Simulation summary

Within DFT-r2SCAN, Au3Ba2In6 [P-62m] is found to have a DOS(E_F) of 0.45 per eV per atom.
In2O3 [P63/mmc] was studied in DFT-r2SCAN, where its atomic volume equals 13 A^3/atom. In the lab, In2O3 (R-3c) shows a volume of 12.61 Å³/atom (diffraction).
Within DFT-r2SCAN, Cu3AgIn [C2/m] is found to have a ⟨q_Bader⟩(Cu) of -0.09 e, a ⟨q_Bader⟩(Ag) of -0.05 e and a ⟨q_Bader⟩(In) of 0.32 e.
Within r2SCAN shifted to the HSE06 gap, Ba2YAg5S6 [C2/m] is found to have a n_∞ of 2.49, an electronic dielectric constant of 6.22, an index of refraction at 589 nm of 2.68, a long-wavelength refractive-index anisotropy of 0.093, a 589 nm birefringence of 0.101 and a direct optical absorption onset E_onset at 1 μm⁻¹ of 2.51 eV.
AcS [Fm-3m] was studied in r2SCAN+rVV10, where its absorptive part of the interband relative permittivity at 0.5 eV equals 1.5, its absorptive part of the interband relative permittivity at 0.75 eV equals 3.7, its absorptive part of the interband relative permittivity at 1 eV equals 3.2, its absorptive part of the interband relative permittivity at 1.25 eV equals 2.4, its absorptive part of the interband relative permittivity at 1.5 eV equals 1.8 and its absorptive part of the interband relative permittivity at 2 eV equals 1.1.
Within r2SCAN+rVV10, Ag2PbAuBr8 [P2/m] is found to have a volume magnetization μ_0M of 0.038 T and a spin polarization at E_F of 0.0 %.
Within DFT-r2SCAN, Ni5Rh5Pt2 [C2/m] is found to have a closest Ni–Ni contact distance of 2.58 angstrom, a nearest-neighbour bond length d(Ni–Rh) of 2.58 angstrom and a nearest-neighbour bond length d(Ni–Pt) of 2.61 angstrom.
Ge4La2Y3 [P21/c] was studied in DFT-r2SCAN, where its formation enthalpy equals -1.0 eV atom⁻¹.
Within DFT-r2SCAN, Cu2RhZr3 [Cmmm] is found to have a ⟨q_Bader⟩(Zr) of 1.38 e, a ⟨q_Bader⟩(Rh) of -1.84 e and a ⟨q_Bader⟩(Cu) of -1.15 e.
CrS6Ti2Tl2 [P-1] was studied in DFT-r2SCAN, where its average QTAIM atomic volume of Tl equals 29.0 Å^3, its average QTAIM atomic volume of Cr equals 9.6 Å^3, its average QTAIM atomic volume of Ti equals 9.2 Å^3 and its average QTAIM atomic volume of S equals 25.6 Å^3.
Sr2AgZn4Si3 [P-4m2] was studied in DFT-r2SCAN, where its absorptive part of the interband relative permittivity at 0.5 eV equals 22, its absorptive part of the interband relative permittivity at 0.75 eV equals 13, its absorptive part of the interband relative permittivity at 1 eV equals 16, its absorptive part of the interband relative permittivity at 1.25 eV equals 16, its absorptive part of the interband relative permittivity at 1.5 eV equals 14 and its absorptive part of the interband relative permittivity at 2 eV equals 16.
Within DFT-r2SCAN, Ir5PdSc6 [Cmmm] is found to have a plasma frequency of 3.83 eV, a root-mean-square Fermi velocity of 5.29 ×10⁵ m/s, a ρλ of 19.9 ×10⁻¹⁶ Ω m², a plasma frequency along the direction where it is lowest of 2.78 eV, a Drude plasma energy (maximum over directions) of 4.35 eV and a ρ × λ (best axis) of 15.7 ×10⁻¹⁶ Ω m².
Within r2SCAN+U, Ba2FeO6Re [I4/mmm] is found to have a CIE 1976 lightness of 46, an a* (CIELAB colour) of -8, a CIELAB yellow-blue coordinate b* of -5 and a CIE 1976 a,b chroma of 9.
BaCa2LaRh [P4/mmm] was studied in DFT-r2SCAN, where its reflectance at a wavelength of 450 nm equals 49 %, its reflectance at a wavelength of 550 nm equals 47 %, its reflectance at a wavelength of 633 nm equals 50 % and its reflectance at a wavelength of 650 nm equals 50 %.
CuMgPtZn [I-4m2] was studied in DFT-r2SCAN, where its nearest-neighbour bond length d(Mg–Cu) equals 2.69 angstrom, its nearest-neighbour bond length d(Mg–Pt) equals 2.69 angstrom and its nearest-neighbour bond length d(Pt–Zn) equals 2.69 angstrom.
Within DFT-r2SCAN, Ag3CrPd12 [P4/mmm] is found to have a ⟨q_Bader⟩(Cr) of 1.05 e, a ⟨q_Bader⟩(Pd) of -0.13 e and a ⟨q_Bader⟩(Ag) of 0.16 e.
BaO8V3 [P21/m] was studied in r2SCAN+U, where its electron effective mass along a direction 6° from [100] equals 5.9 m_0, its b-axis electron effective mass equals 10 m_0 and its m_e* (6° from c*) equals 38 m_0.
MnOS4Zn4 [Cm] was studied in DFT-r2SCAN, where its net spin moment equals 0.0 μB per atom.
Within GW (G0W0 from r2SCAN), ordered Ga0.2Al0.8P [Imm2] is found to have a calculated E_gap of 2.6 eV.
Within DFT-r2SCAN, Sc4Ir5Ga [P4/mmm] is found to have an occupation n_3d per Sc atom of 1.9, a centroid of the occupied Sc 3d PDOS (E_F = 0) of -3.16 eV, an occupation n_5d per Ir atom of 8.1, a centroid of the occupied Ir 5d PDOS (E_F = 0) of -3.27 eV, an occupation n_4s per Ga atom of 1.1 and a centroid of the occupied Ga 4s PDOS (E_F = 0) of -8.25 eV.
CaO3Zr [R3c] was studied in DFT-HSE06, where its calculated E_gap equals 6.1 eV.
AgBaF7Zn [P21/c] was studied in DFT-HSE06, where its calculated direct gap E_g^dir equals 2.72 eV.
Within r2SCAN+rVV10, ZnCl6 [P-1] is found to have an atomic volume of 24 A^3/atom.
Within DFT-r2SCAN, Fe3Al4 [I4/mmm] is found to have a CIE 1976 lightness of 76, an a* (CIELAB colour) of 0.00, a CIELAB yellow-blue coordinate b* of 0.00 and a CIE 1976 a,b chroma of 0.00.